Computed values

- Cl1 O4 P1 U1 (space group Cmcm): DFT-PBEsol a-axis lattice constant 5.212 Å, lattice constant b 11.70 Å, c lattice constant 6.970 Å [expt.: a = 5.229, b = 11.709, c = 6.999 Å (single crystal, crystal structure determination, on the paper's own axes)]
- In6NP5 (space group P3m1): DFT-r2SCAN a-axis lattice constant 4.076 Å, c lattice constant 20.02 Å
- Be2 Mg1 Te3 (space group Cc), Au dopant on a Be site (site 1 of 2), 1/12 substitution: DFT-r2SCAN a-axis lattice constant 7.271 Å, lattice constant b 12.72 Å, c lattice constant 7.280 Å, mean dopant-site bond length (CN = 4) 2.717 Å, volumetric strain based on volume per atom 1.592 %
- Cd2 Mg1 Te4 Zn1 (space group Pmm2): DFT-r2SCAN a-axis lattice constant 4.531 Å, lattice constant b 9.097 Å, c lattice constant 6.427 Å
- In1 S6 Ti3 (space group P3̄m1), Cl dopant on a S site (site 1 of 3), 1/24 substitution: r²SCAN+rVV10 a-axis lattice constant 3.403 Å, c lattice constant 19.74 Å, mean dopant-site bond length (CN = 3) 2.535 Å, volumetric strain based on volume per atom 0.544 %
- KLiCu2Cl4 (space group I222): DFT-HSE06 a-axis lattice constant 6.473 Å, lattice constant b 7.594 Å, c lattice constant 8.197 Å, theoretical density 2.596 g/cm3, average nearest-neighbor distance 2.327 Å
- Ca3GaO (space group Pm-3m), Pb substituting for Ga, 1 in 7: DFT-r2SCAN a-axis lattice constant 4.779 Å, mean dopant-site bond length (CN = 12) 3.399 Å, volumetric strain based on volume per atom 0.574 %
- Cd2 Mg3 Se8 Zn3 (space group Pm), Hg dopant on a Zn site (site 2 of 3), 1/6 substitution: DFT-r2SCAN a-axis lattice constant 7.256 Å, lattice constant b 4.179 Å, c lattice constant 13.88 Å, mean dopant-site bond length (CN = 4) 2.674 Å, volumetric strain based on volume per atom 1.573 %
- monoclinic HfO₂ (space group P2₁/c): DFT-PBEsol a-axis lattice constant 5.078 Å, lattice constant b 5.157 Å, c lattice constant 5.246 Å, cell angle beta (conventional cell) 99.65 deg [expt.: a = 5.116, b = 5.172, c = 5.295 Å (on the paper's own axes)]
- Hf5 N6 Sc1 (space group C2/m): DFT-r2SCAN a-axis lattice constant 5.534 Å, lattice constant b 9.580 Å, c lattice constant 5.533 Å
- Hf3 N6 Ta1 Zr2 (space group P3m1), C dopant on a N site (site 5 of 6), 1/24 substitution: DFT-r2SCAN a-axis lattice constant 3.130 Å, c lattice constant 16.39 Å, mean dopant-site bond length (CN = 6) 2.254 Å, volumetric strain based on volume per atom 0.226 %
- Al2 O3 (space group Pm), Cl dopant on an O site (site 8 of 9), 1/18 substitution: DFT-r2SCAN a-axis lattice constant 7.343 Å, lattice constant b 3.024 Å, c lattice constant 7.645 Å, mean dopant-site bond length (CN = 3) 2.494 Å, volumetric strain based on volume per atom 2.087 %
- La6IrP2Se3 (space group P-1): DFT-r2SCAN a-axis lattice constant 4.267 Å, lattice constant b 8.728 Å, c lattice constant 9.607 Å
- BaMnO3 (space group R3m), N substituting for O (site 3 of 3), 1 in 18: DFT-r2SCAN (remark: doubtful) a-axis lattice constant 5.677 Å, c lattice constant 20.91 Å, mean dopant-site bond length (CN = 2) 1.859 Å, volumetric strain based on volume per atom 0.531 %
- Bi1 Pd9 Sn2 (space group P4/mmm), Al dopant on a Sn site, 1/4 substitution: DFT-r2SCAN a-axis lattice constant 4.018 Å, c lattice constant 12.01 Å, mean dopant-site bond length (CN = 12) 2.781 Å, volumetric strain based on volume per atom -1.573 %
- Nb2 Sn1 Ti1 (space group P4₂/mmc), Zr dopant on a Nb site, 1/16 substitution: DFT-r2SCAN a-axis lattice constant 5.256 Å, c lattice constant 5.375 Å, mean dopant-site bond length (CN = 14) 3.122 Å, volumetric strain based on volume per atom 0.848 %
- Cu2 Sn1 Te3 (space group Cm), Ir dopant on a Sn site, 1/5 substitution: DFT-r2SCAN a-axis lattice constant 7.451 Å, lattice constant b 12.82 Å, c lattice constant 4.344 Å, mean dopant-site bond length (CN = 4) 2.552 Å, volumetric strain based on volume per atom -2.640 %
- Rb1 S2 Sb1 (space group P1̄), Cl dopant on a S site (site 1 of 4), 1/16 substitution: DFT-HSE06 a-axis lattice constant 6.566 Å, lattice constant b 6.725 Å, c lattice constant 12.22 Å, avg. dopant–NN distance 3.221 Å, volumetric strain based on volume per atom 1.370 %
- L12 NbIr₃: DFT-r2SCAN a-axis lattice constant 3.899 Å, theoretical density 18.75 g/cm3, average nearest-neighbor distance 2.757 Å, shortest interatomic distance 2.757 Å [expt.: a = 3.893 Å (diffraction), density = 18.8 g/cm³ (L12)]
- Ga6N2P3As (space group P3m1), Te substituting for As, 1 in 4: DFT-r2SCAN a-axis lattice constant 3.694 Å, c lattice constant 18.12 Å, mean dopant-site bond length (CN = 4) 2.587 Å, volumetric strain based on volume per atom 1.742 %
- Ti2VO5 (space group C2/c), Sn substituting for Ti, 1 in 8: DFT-r2SCAN a-axis lattice constant 10.19 Å, lattice constant b 5.070 Å, c lattice constant 7.132 Å, mean dopant-site bond length (CN = 6) 2.066 Å, volumetric strain based on volume per atom 1.785 %
- C1 Si7 (space group Pm), P dopant on a Si site (site 5 of 7), 1.79% P doping: DFT-r2SCAN a-axis lattice constant 6.026 Å, lattice constant b 3.639 Å, c lattice constant 6.312 Å, mean dopant-site bond length (CN = 4) 2.281 Å, volumetric strain based on volume per atom -0.169 %
- ZrTi6N7 (space group I4/mmm), C substituting for N (site 1 of 4), 14.3% C: DFT-r2SCAN a-axis lattice constant 3.052 Å, c lattice constant 30.14 Å, mean dopant-site bond length (CN = 6) 2.128 Å, volumetric strain based on volume per atom 0.947 %
- WO3 (space group Pm-3m), Pt substituting for W, 11.1% Pt: DFT-r2SCAN a-axis lattice constant 3.803 Å, mean dopant-site bond length (CN = 6) 1.919 Å, volumetric strain based on volume per atom 0.510 %
- Cu1 Ir2 Sc3 (space group P2/m): DFT-r2SCAN a-axis lattice constant 4.602 Å, lattice constant b 3.167 Å, c lattice constant 7.283 Å, theoretical density 9.609 g/cm3, average nearest-neighbor distance 2.787 Å, average nearest-neighbor distance around Ir (CN = 8) 2.790 Å
- Cu1 Sb2 U1 (space group P4/nmm): DFT-PBEsol a-axis lattice constant 4.295 Å, c lattice constant 9.293 Å [expt.: c = 9.64 Å]
- ZrNi6Si4 (space group P-6m2): DFT-r2SCAN a-axis lattice constant 6.522 Å, c lattice constant 3.592 Å
- Mn1 Pd9 Ti2 (space group P4/mmm): DFT-PBEsol a-axis lattice constant 3.862 Å, c lattice constant 11.61 Å
- PtPd12Sn3 (space group P4/mmm), Cu substituting for Pd (site 2 of 5), 1 in 24: DFT-r2SCAN a-axis lattice constant 4.016 Å, c lattice constant 15.54 Å, mean dopant-site bond length (CN = 12) 2.787 Å, volumetric strain based on volume per atom -0.509 %
- Mo1 Ni3 Ru4 (space group Pmm2): DFT-r2SCAN a-axis lattice constant 2.698 Å, lattice constant b 8.347 Å, c lattice constant 4.518 Å, theoretical density 11.04 g/cm3, average nearest-neighbor distance 2.564 Å, average nearest-neighbor distance around Ru (CN = 12) 2.624 Å
- Ba1 O6 Pb1 Zr2 (space group Cm), Cl dopant on an O site (site 2 of 4), 1/24 substitution: DFT-r2SCAN a-axis lattice constant 5.946 Å, lattice constant b 5.916 Å, c lattice constant 8.679 Å, mean dopant-site bond length (CN = 3) 2.674 Å, volumetric strain based on volume per atom 3.240 %
- Bi1 K1 Se1 Te1 (space group R3m), Cl dopant on a Se site, 1/7 substitution: DFT-r2SCAN a-axis lattice constant 4.496 Å, c lattice constant 23.51 Å, mean dopant-site bond length (CN = 6) 3.239 Å, volumetric strain based on volume per atom 1.556 %